First-principles data

At the HSE06 hybrid DFT level, MnP-type palladium monogermanide shows a formation energy of -0.57 eV/atom. According to rVV10, trigonal TaFeTe2 in P3m1 (++− spin pattern) has a volume of 24.9 Å³/atom. At the HSE06 hybrid DFT level, Ca4P2BrCl in I-4 shows a calculated smallest direct gap of 2.292 eV. At the r2SCAN meta-GGA level, rhombohedral CdIn4P4S in R3m (+2% equibiaxial strain in (0001)) shows a volume of 26.4 Å³/atom. At the DFT (PBEsol) level, cubic perovskite BaMoO3 shows a formation energy of -2.52 eV/atom. In experiments on it, the formation enthalpy is -1228 kJ/mol (cubic perovskite, powder, 298.15 K, oxygen bomb calorimetry). At the DFT-LDA level, monoclinic MgCd2Te3 in Cc (+1% strain along the [010] axis, no transverse cell relaxation) shows a calculated band gap of 1.04 eV. At the r2SCAN meta-GGA level, ZnLuAlSe4 in I-4 (at 1 GPa) shows an onset of strong absorption (10 per μm) of 3.260 eV, a reflectance at 589 nm of 24.47 %, a refractive index at 589 nm of 2.958, an extinction coefficient at 589 nm of 0.000, a refractive index at 193 nm of 1.989 and an extinction coefficient at 193 nm of 2.178. At the r2SCAN meta-GGA level, monoclinic BaPtP6 in C2/m shows a transverse speed of sound in a polycrystal of 2.492 km/s and an elastic Debye temperature of 291.0 K. According to DFT (PBEsol), rhombohedral MgLa2GeO6 in R-3 (-3% biaxial strain parallel to (0001), zero out-of-plane strain) has an electron effective mass of 1.17 m_e. According to PET-OMat-S (machine-learned potential), hexagonal Nb4AlGeC2 in P-6m2 has a formation energy of -0.55 eV/atom. At the PET-OMat-S (machine-learned potential) level, orthorhombic TiRu in Imma shows a formation energy of -0.53 eV/atom. When TiRu (Pm-3m) is measured, the formation enthalpy is -154 kJ/mol (calorimetry). At the DFT (PBEsol) level, trigonal PbBeZn2Te4 in P3m1 shows a hole mass (harmonic mean over directions) of 0.327 m_e.